Compound & Space group & Case & Theory & Result & expt. \\
\hline
Li3Sb & Fm-3m & +1.6% uniaxial strain along [110], other dimensions held & GW (G0W0@PBEsol) & calculated smallest direct gap 3.042 eV & Li3Sb (Fm-3m): smallest direct gap 3.1 eV (film, optical) \\
Nb & Im-3m & - & DFT-PBEsol & lattice constant a 3.274 Å; density 8.791 g/cm³; mean distance to the nearest neighbour 2.836 Å; mean distance from Nb to its 8 nearest neighbours 2.836 Å & a = 3.3 Å (bcc, 273 K), density 8.57 g/cm³ (at STP) \\